Comparing methods with experiment: lattice constant a

Ti2Cd (I4/mmm). Calculations give 2.864 Å with PBE, 2.817 Å with PBEsol and 2.84 Å with r2SCAN. Measurements give 2.865 Å (MoSi2 type).

Na2CdSn (P63/mmc). Calculations give 5.069 Å with PBE and 4.947 Å with PBEsol. Measurements give 4.99 Å (X-ray diffraction).

Cs2PtF6 (P-3m1). Calculations give 6.229 Å with r2SCAN, 6.18 Å with PBEsol, 6.35 Å with PBE and 6.288 Å with HSE06. In the lab it is 6.22 Å (trigonal) and 6.225 Å (298 K, powder X-ray diffraction).

MnPtF6 (R-3). Calculations give 5.315 Å with HSE06. In the lab it is 5.09 Å (diffraction).

MnZn3 (P63/mmc). Calculations give 5.469 Å with PBE and 5.355 Å with PBEsol. In the lab it is 2.75 Å (ε', Ni3Sn type, hcp subcell, metastable quenched phase).

Fe2Mo3O8 (P63mc). Calculations give 5.774 Å with r2SCAN, 5.724 Å with r²SCAN0, 5.708 Å with LDA, 5.812 Å with PBE and 5.743 Å with HSE06. Experiment gives 5.782 Å (single crystal, 300 K, synchrotron single-crystal XRD), 5.775 Å (hexagonal polar, 1.7 K, neutron powder diffraction), 5.781 Å (diffraction) and 5.78 Å (hexagonal polar, 275 K, neutron powder diffraction).

Ge-IV. Calculations give 7.062 Å with PBE, 6.948 Å with PBEsol, 6.883 Å with LDA and 6.965 Å with r2SCAN. In the lab it is 6.932 Å (BC8, 298 K, metastable, recovered from high pressure, powder X-ray diffraction).

β-cristobalite SiO2 (I-42d). Calculations give 5.031 Å with HSE06, 4.962 Å with r2SCAN, 5.042 Å with PBE and 5.002 Å with PBEsol. Measurements give 5.07 Å (β-cristobalite).

KCdSb (P4/nmm). Calculations give 4.776 Å with PBEsol and 4.824 Å with r2SCAN. In the lab it is 4.778 Å (tetragonal, powder XRD).

LaPd2Al2 (P4/nmm). Calculations give 4.433 Å with r2SCAN and 4.392 Å with PBEsol. In the lab it is 4.439 Å (tetragonal CaBe2Ge2 type, powder X-ray diffraction).

Pt8Al21 (I41/a). Calculations give 12.96 Å with r2SCAN. Measurements give 12.961 Å (powder X-ray diffraction).

Sm2Ti2O5S2 (I4/mmm). Calculations give 3.813 Å with vdW-DF3-opt2, 3.8 Å with PBEsol, 3.769 Å with LDA, 3.837 Å with PBE and 3.803 Å with HSE06. Experiment gives 3.819 Å (diffraction).